Task: estimate the DFT (PBEsol) result for LiAgCuTe2 in C2/m.
Answer: volume 25.3 Å³ per atom

Q: What does DFT (PBEsol) give for Zn₃Cd₂S₅ in R3m (+3.6% (0001) biaxial strain, out-of-plane dimension fixed)?
A: The mean electron mass is 0.13 electron masses.

Task: estimate the optB86b-vdW result for PbGeP2 in R3m.
Answer: volume 27.9 Å³ per atom

Q: What does optB88-vdW give for Ba2Fe4S3Se3 in Amm2 (+3% shear strain between [010] and [001]) (remark: doubtful)?
A: The density of states within about 0.4 eV of the Fermi level is 0.662 states/eV per atom.

Q: What does DFT (PBE) give for Ni₂Co₂GeSi in P6̄m2 (same cell size and shape as Ir₂Ni₂GeSi)?
A: The density of states within about 0.2 eV of the Fermi level is 0.866 states/eV per atom, the spin polarisation near the Fermi level is -26.37 % and the largest spin moment on one atom is 0.935 μB.

Q: What does DFT (PBE) give for cubic potassium tantalate (-2% isotropic strain within the (001) plane)?
A: The volume is 12.7 Å³ per atom.
Experimentally, unstrained KTaO3 (Pm-3m) has a volume of 12.69 Å³/atom (298 K, diffraction).

Task: estimate the mBJ result for PbSi2C3 in Imm2 (+2.4% uniaxial strain along [010]).
Answer: mean electron mass 0.32 electron masses

Task: estimate the MACE-MPA-0 (machine-learned potential) result for LaLuO3 in Pnma (+1.6% biaxial strain in the (010) plane, other dimensions held).
Answer: energy relative to the unstrained cell 8.011 meV/atom and mean in-plane stress, positive in tension 5.274 GPa

Q: What does DFT-LDA give for a sheet of ZrSnS4 (+1% biaxial strain in its plane)?
A: The ionization potential is 6.71 eV.

Task: estimate the DFT (PBEsol) result for NiPtCo in P3m1 (uniaxially strained by -0.75% along [112̄0]).
Answer: mean transverse strain 0.213 %

Q: What does DFT (PBEsol) give for wolframite-type indium vanadate in P2/c?
A: The static permittivity is 31.5.

Q: What does DFT (PBE) give for CoCrLi₂P₂ in P4̄m2?
A: The volume is 13.9 Å³ per atom.